{"compound": "HfMnGaC", "space_group": "P-6m2", "system": "treated as non-magnetic", "method": "vdW-DF-cx+SOC", "density of states within about 0.2 eV of the Fermi level [states/eV per atom]": 0.908}
{"compound": "VTa3C3Si", "space_group": "R3m", "method": "MACE-MPA-0 (machine-learned potential)", "bulk modulus [GPa]": 209}
{"compound": "Rb2CuNiCl6", "space_group": "P-3m1", "system": "+1% biaxial strain in the (0001) plane", "method": "MACE-MPA-0 (machine-learned potential)", "energy relative to the unstrained cell [meV/atom]": 0.645, "mean in-plane stress, positive in tension [GPa]": 0.380}
{"compound": "Zr2TiS3Se3", "space_group": "R3", "method": "HSE06+D3", "calculated band gap [eV]": 0.96}
{"compound": "KRhSe2", "space_group": "R-3m", "system": "ε_[0001] = +1%, uniaxial", "method": "r²SCAN", "hole mass (harmonic mean over directions) [m_e]": 1.259, "energy relative to the unstrained cell [meV/atom]": 0.361, "uniaxial stress, positive in tension [GPa]": 0.581}
{"compound": "AlBN2", "space_group": "P-4m2", "system": "(110)-plane biaxial strain: +3%", "method": "LDA", "calculated smallest direct gap [eV]": 3.061}
{"compound": "CsKCa2Bi2", "space_group": "P4mm", "method": "GGA-PBEsol", "remark": "doubtful", "mean electronic relative permittivity": 7.222, "long-wavelength refractive index (mean over directions)": 2.687}
{"compound": "NpAl3", "space_group": "Pm-3m", "method": "GGA-PBEsol", "remark": "not the ground state", "density of states within about 0.2 eV of the Fermi level [states/eV per atom]": 1.884, "mean Fermi velocity [10⁵ m/s]": 1.254, "spin polarisation near the Fermi level [%]": 72.86, "largest spin moment on one atom [μB]": 3.314, "measured": "ordered moment = 1.3 μB (for Np, roughly, at a low temperature, by neutron diffraction and Mössbauer spectroscopy, on a polycrystal)"}
{"compound": "Co4NiAl3", "space_group": "P4mm", "system": "+2.25% shear strain between [001] and [100]", "method": "GGA-PBEsol", "mean distance to the nearest neighbour [Å]": 2.379, "shortest distance from Ni to its first shell of neighbours [Å]": 2.354, "longest distance from Ni to its first shell of neighbours [Å]": 2.543}
{"compound": "TiZr3SSe7", "space_group": "P3m1", "method": "PBEsol+DMFT", "largest lasting moment of a d shell in the paramagnet [μB]": 0.044, "largest instantaneous moment of a d shell [μB]": 1.440}
{"compound": "keatite (silicon dioxide)", "space_group": "P43212", "system": "[001]–[110] shear strain: +1.2%", "method": "SOGGA11", "remark": "doubtful", "hole mass (harmonic mean over directions) [m_e]": 3.360}
{"compound": "Nb4CoP", "space_group": "P4/mcc", "method": "PET-OMat-S (machine-learned potential)", "formation energy [eV per atom]": -0.45}
{"compound": "RbTiSe2", "space_group": "C2/c", "method": "PET-OMat-S (machine-learned potential)", "lowest optical phonon at the zone centre (negative if imaginary) [cm⁻¹]": 15.45}
{"compound": "Cd3Sn2Se2Te3", "space_group": "C2/m", "method": "GGA-PBEsol", "bulk modulus [GPa]": 51}
{"compound": "AgAuCdSiS4", "space_group": "I-4", "method": "evGW0@r²SCAN", "calculated smallest direct gap [eV]": 1.711}
{"compound": "SnSe", "system": "sheet, +3% biaxial strain in its plane", "method": "r²SCAN", "remark": "doubtful: it relaxed to a cell whose proportions differ from the given one's by over 8%; without LO-TO splitting", "highest zone-center phonon frequency [cm⁻¹]": 211}
{"compound": "Ag6CdIn", "space_group": "P4/mmm", "method": "r²SCAN", "volume [Å³ per atom]": 18.1}
{"compound": "MnWN2", "space_group": "P63/mmc", "method": "MGGAC", "density of states within about 0.2 eV of the Fermi level [states/eV per atom]": 0.504, "largest spin moment on one atom [μB]": 3.331}
{"compound": "W2Mn3Co", "space_group": "R-3m", "system": "same cell size and shape as Nb2Mn3Co", "method": "SCAN", "density of states within about 0.2 eV of the Fermi level [states/eV per atom]": 1.047}
{"compound": "Tl2MnSiTe4", "space_group": "I-42m", "method": "WC", "largest spin moment on one atom [μB]": 4.095}
{"compound": "SrScSb", "space_group": "I4/mmm", "method": "SevenNet-l3i5 (machine-learned potential)", "bulk modulus [GPa]": 42}
{"compound": "Ti5Pt4NiGe5", "space_group": "R3m", "method": "PET-OMat-S (machine-learned potential)", "remark": "without LO-TO splitting", "highest zone-center phonon frequency [cm⁻¹]": 309}
{"compound": "D022 NbNi3", "system": "ε_[001] = -2%, uniaxial", "method": "r²SCAN", "lattice constant a [Å]": 3.631, "lattice constant c [Å]": 7.270, "density [g/cm³]": 9.320, "mean distance to the nearest neighbour [Å]": 2.568, "shortest distance from Ni to its first shell of neighbours [Å]": 2.568, "longest distance from Ni to its first shell of neighbours [Å]": 2.569, "measured": "unstrained NbNi3 (γ'' (body-centred tetragonal), I4/mmm): a = 3.624, c = 7.406 Å"}
{"compound": "antimony(V) oxide", "space_group": "C2/c", "method": "WC", "remark": "doubtful: it includes the strain energy of another functional's geometry", "formation energy [eV per atom]": -1.32, "measured": "formation enthalpy = -963 kJ/mol, or -1.426 eV/atom"}
{"compound": "VPtAl", "space_group": "P63/mmc", "system": "same cell size and shape as MnPtAl", "method": "r²SCAN", "density of states within about 0.2 eV of the Fermi level [states/eV per atom]": 0.929, "spin polarisation near the Fermi level [%]": 59.77, "shear modulus (Hill average) [GPa]": 30.65, "Young's modulus (Hill average) [GPa]": 86.51, "elastic constant C11 [GPa]": 304.2, "elastic constant C12 [GPa]": 156.7}
{"compound": "LaCuAuSn2", "space_group": "I-4m2", "method": "HSE", "lowest optical phonon at the zone centre (negative if imaginary) [cm⁻¹]": -34.86}
{"compound": "In3GaSb4", "space_group": "I-42m", "method": "HSE", "calculated band gap [eV]": 0.32}
{"compound": "LaZn3O4", "space_group": "Pm-3n", "method": "GGA-PBEsol", "density of states within about 0.4 eV of the Fermi level [states/eV per atom]": 0.170, "shear modulus (Hill average) [GPa]": 45.72, "Young's modulus (Hill average) [GPa]": 123.8, "elastic constant C11 [GPa]": 253.3, "elastic constant C12 [GPa]": 84.18, "elastic constant C44 [GPa]": 29.51}
{"compound": "VReSe3Te", "space_group": "Pm", "method": "LDA", "calculated band gap [eV]": 0.00}
{"compound": "Nb5W2", "space_group": "R-3m", "method": "GGA-PBEsol", "bulk modulus [GPa]": 217}
{"compound": "Ta8Nb2Pd", "space_group": "C2/m", "system": "ε_[010] = +1.6%, uniaxial", "method": "SevenNet-0 (machine-learned potential)", "volume [Å³ per atom]": 18.0}
{"compound": "NbCo2Ag", "space_group": "Pm-3m", "method": "r²SCAN", "calculated band gap [eV]": 0.00}